orthorhombic AuPd4W [Pmmm, No. 47], (110) face, thickness t = 6.8 Å by DFT (PBEsol) → density of states within about 0.2 eV of the Fermi energy 0.594 states/eV per atom
monoclinic ordered Hf0.5Zr0.5SnS4 [P2/m, No. 10], neutral missing Sn atom (site 2 of 2), 24-atom supercell by r2SCAN+D3(BJ) → average nearest-neighbor outward relaxation at the defect site -0.255 angstrom, largest displacement of a host atom 0.747 angstrom
trigonal ordered In0.625Ga0.375Se0.625S0.375 [P3m1, No. 156], neutral S antisite on the Ga site (site 3 of 3), pure-element reservoirs, 48-atom supercell by r2SCAN meta-GGA (remark: doubtful: it includes the strain energy of another functional's geometry) → E_form 2.6 eV
rhombohedral CoHfInPt [R3m, No. 160], Hg substituting for In, 1 of 8 replaced by HSE06 hybrid DFT (remark: doubtful: it includes the strain energy of another functional's geometry) → substitutional energy 1.1 eV
trigonal ordered Al0.5Ga0.5GeS3 [P312, No. 149] by BEEF-vdW → harmonic average of the effective mass of holes over crystal directions 1.139 m_e, median of the energy distribution of optical transitions 5.410 eV
Sc2Ir3Rh3B4 [P2/m], Co substituting for Rh (site 1 of 3), 1 in 6 by r2SCAN meta-GGA (remark: doubtful: it includes the strain energy of another functional's geometry) → substitutional energy 0.6 eV
cubic Hf6In2S [Fm-3m, No. 225], (111) face, thickness t = 21.0 Å by HISS → vacuum work function 4.0 eV
Hf2NiCu3Al2 [P3m1], (11-20) surface, 8.3 Å film by vdW-DF (remark: doubtful: it includes the strain energy of another functional's geometry) → surface formation energy 1.9 J m⁻²
tetragonal AgAuBaMg2 [I4mm, No. 107], (100) face, thickness t = 4.5 Å by DFT (PBEsol) (remark: doubtful) → density of states within about 0.2 eV of the Fermi energy 0.495 states/eV per atom
Ga2Te2S3 [C2/m] by r2SCAN+rVV10 (remark: doubtful: it includes the strain energy of another functional's geometry) → ΔH_f -0.4 eV/atom
tetragonal InMg4Pd3 [P4/mmm, No. 123], Sn substituting for Mg, 1 of 16 replaced by TM → density of states within about 0.4 eV of the Fermi energy 0.342 states/eV per atom
hexagonal Cu3Ir [P63/mmc, No. 194], neutral missing Ir atom, 24-atom cell, Cu-rich growth conditions by r2SCAN-L (remark: doubtful: it includes the strain energy of another functional's geometry) → E_form 0.7 eV
Nb2Al3Pt3 [Pmmn] by r2SCAN meta-GGA → B_0 186 GPa
tetragonal Al2Se4Zn [I41/amd, No. 141] by r2SCAN0 → calculated max. energy gap near E_F 3.421 eV, calculated E_LUMO − E_HOMO 3.421 eV [experimental value: Al2Se4Zn (I-4): band gap = 3.52 eV (13 K, optical energy gap)]
orthorhombic FGaSe [Pnnm, No. 58], two-dimensional (2D) nanosheet, 2 layers thick by PBEsol+D3(BJ) → calculated energy band gap 2.9 eV
monoclinic AuNiSn3 [P21/c, No. 14], (100) face, thickness t = 13.1 Å by r2SCAN meta-GGA (remark: doubtful) → density of states within about 0.2 eV of the Fermi energy 0.417 states/eV per atom